Simulation summary

formula & space group & system & method & calculated band gap E$_g$ [eV] & observed \\
\hline
Cd8SSeTe6 & Pmm2 & - & PBE+D4 & 0.5 & - \\
Sc$_2$GeSiO$_7$ & No. 8 & - & PBE0 & 7.1 & - \\
Al2Se2ClBr & Pmm2 & -2.4% biaxial strain in the (001) plane & r2SCAN meta-GGA & 1.3 & - \\
fluorite CdF$_2$ & No. 225 & external pressure of 12 GPa & GW (G0W0@PBE) & 5.8 & CdF2 (Fm-3m) at ambient pressure: band gap = 8.0 eV (approximate value) \\
In$_6$TeS$_5$ & - & ultrathin sheet & HSE06@PBE & 2.7 & - \\
periclase (MgO) & - & -1.6% isotropic strain within the (001) plane & GW (G0W0@LDA) & 7.4 & unstrained MgO (magnesia, Fm-3m): band gap = 7.8 eV \\
SrHfO$_3$ & No. 160 & - & HSE06 hybrid DFT & 5.3 & SrHfO3 (cubic perovskite, Pm-3m): band gap = 6.1 eV \\
La$_3$Al$_3$N$_2$O$_6$ & No. 8 & under uniaxial strain of +3% in the [010] direction, other dimensions fixed & PBEsol+D3 & 2.3 & - \\
CdZnTe$_2$ & No. 160 & shear strain of +3.6% between the [1$\bar{1}$00] and [0001] directions & revPBE+D3(BJ)+U & 1.0 & - \\
Mn2SSe & P21/m & on the lattice of Fe2SSe & GGA-PBE & 0.0 & - \\
2H-WTe$_2$ & No. 194 & - & GGA-PBE & 0.8 & WTe2 (1T' monolayer, Pmn21): band gap = 0.06 eV (monolayer, film, doped, ARPES) \\
Bi$_2$Al$_4$O$_9$ & No. 55 & - & GGA-PBEsol & 2.7 & - \\
ZnSnAs$_2$ & No. 115 & - & MS2 & 0.0 & ZnSnAs2 (sphalerite): band gap = 0.7 eV (298 K, high-temperature form, approximate) \\
SrI$_2$ & No. 62 & under uniaxial strain of +1.5% in the [100] direction, other dimensions fixed & HSE06@PBE & 4.7 & - \\
TiTaNbSi3 & I4mm & - & GGA-PBEsol & 0.0 & - \\
InGaSe$_2$ & No. 160 & cell parameters taken from InGaS$_2$ & PBE+D3 & 0.9 & - \\